At the DFT-PBEsol level, Co₂Cu₂Al (Imm2, orthorhombic) (uniaxial strain ε = -1.5% along [100]) shows a lattice constant a of 2.598 Å, a lattice constant b of 3.355 Å, a lattice constant c of 12.94 Å, a density of 8.006 g/cm³, a mean distance to the nearest neighbour of 2.458 Å and a shortest distance from Co to its first shell of neighbours of 2.422 Å. At the DFT-PBEsol level, ordered Mg₀.₂₅Zn₀.₇₅Te (I-42m, tetragonal) (uniaxial strain ε = +0.8% along [110]) shows a volume of 29 Å³ per atom. When KCdF3 (Pnma) is measured, the volume is 16.13 Å³/atom (diffraction). According to RPBE, cubic KCdF3 (Pm-3m) has a volume of 19 Å³ per atom. At the DFT-PBE level, Ce₂ZrO₆ (P-3m1, trigonal) ((0001) plane strained biaxially by -0.8%) shows a lowest optical phonon at the zone centre (negative if imaginary) of 62.08 cm⁻¹, a mean electronic relative permittivity of 7.334 and a long-wavelength refractive index (mean over directions) of 2.708. According to mBJ, ordered MgSe₀.₇₅Te₀.₂₅ (Cm, monoclinic) has a calculated band gap of 3.2 eV. Experimentally, ZrO2 (P42/nmc) has a band gap of 5.8 eV (tetragonal). At the revPBE level, ZrO2 (P42/nmc) shows a calculated band gap of 4.1 eV. At the PW91 level, CdZnSnO₄ (Pmc2₁, orthorhombic) (pressurized to 8 GPa) shows a volume of 12 Å³ per atom. At the PBE+D3(BJ) level, LiAsO₂ (R-3m, rhombohedral) shows a hole mass (harmonic mean over directions) of 0.981 m_e, a shear modulus (Hill average) of 56.78 GPa, a Young's modulus (Hill average) of 143.7 GPa, an elastic constant C11 of 217.2 GPa and an elastic constant C12 of 75.58 GPa. According to DFT-PBE, Cr₂AlNbSe₆ (R3, rhombohedral) has a net magnetic moment of 0.4 μB per atom. At the MACE-MPA-0 (machine-learned potential) level, Lu2ScAlO6 (P-6m2) shows a bulk modulus of 162 GPa. According to DFT-PBE, InBN2 (R3m) (remark: doubtful) has a mean electronic relative permittivity of 8.237 and a long-wavelength refractive index (mean over directions) of 2.870. At the vdW-DF-C09 level, Co₇Cu (C2/m, monoclinic) (uniaxial strain ε = +0.5% along [001]) shows a density of states within about 0.2 eV of the Fermi level of 1.108 states/eV per atom, a spin polarisation near the Fermi level of -71.34 % and a largest spin moment on one atom of 1.596 μB. According to rev-vdW-DF2, PbGe₇ (Amm2, orthorhombic) (remark: doubtful) has a shear modulus (Hill average) of 31.64 GPa, a Young's modulus (Hill average) of 78.92 GPa, a Poisson's ratio (Hill average) of 0.247, a longitudinal speed of sound in a polycrystal of 4.079 km/s, a transverse speed of sound in a polycrystal of 2.364 km/s and an elastic Debye temperature of 262.9 K. At the DFT-PBEsol level, AlRe₃ (R-3m, rhombohedral) shows a density of states within about 0.2 eV of the Fermi level of 0.740 states/eV per atom and a mean Fermi velocity of 4.670 10⁵ m/s. At the PET-MAD-S 1.6 (machine-learned potential) level, PdIn (Pm-3m, cubic) (uniaxial strain ε = -1.5% along [001]) shows a lowest optical phonon at the zone centre (negative if imaginary) of 131.2 cm⁻¹. According to SevenNet-l3i5 (machine-learned potential), ordered Na₀.₅Li₀.₅O₂ (P2/m, monoclinic) has a formation energy of -0.9 eV per atom. Experimentally, TlSe (I4/mcm) has a volume of 28.02 Å³/atom (diffraction). At the DFT (LDA) level, TlSe (F-43m) shows a volume of 35 Å³ per atom. At the DFT (LDA) level, BaTiO₂S (Pm, monoclinic) (uniaxial [010] strain of -2.4%, laterally clamped) shows a hole mass (harmonic mean over directions) of 0.546 m_e, an energy relative to the unstrained cell of 5.705 meV/atom and a uniaxial stress, positive in tension of -4.221 GPa. In experiments on Ti (P63/mmc), the Debye temperature is 420 K (α, calorimetric). At the DFT-PBE level, alpha-Ti (P6₃/mmc, hexagonal) shows an elastic Debye temperature of 360.7 K. At the SevenNet-0 (machine-learned potential) level, Na2Sn2O3 (R-3m) shows a shear modulus (Hill average) of 15.51 GPa, a Young's modulus (Hill average) of 39.23 GPa, an elastic constant C11 of 74.25 GPa, an elastic constant C12 of 22.12 GPa, an elastic constant C13 of 4.60 GPa and an elastic constant C33 of 49.45 GPa. As measured, AlN (P63mc) has a band gap of 6.02 eV (298 K, direct). At the DFT-r2SCAN level, layered hexagonal AlN (P6₃/mmc, hexagonal) shows a calculated band gap of 4.1 eV. At the PBE+D3(BJ) level, NbW₂MoSe₈ (Pmm2, orthorhombic) (uniaxial strain ε = -1.5% along [001]) (remark: doubtful) shows a density of states within about 0.4 eV of the Fermi level of 0.269 states/eV per atom. According to r²SCAN+rVV10, Hf₂VCN₂ (P3m1, trigonal) has a calculated band gap of 0.0 eV. According to GLLB-SC, a two-dimensional crystal of SnS (uniaxial strain of +1.6% parallel to the shortest primitive vector) (remark: doubtful: the k-points may have missed a band edge, or a crossing of bands) has a calculated band gap of 2.3 eV.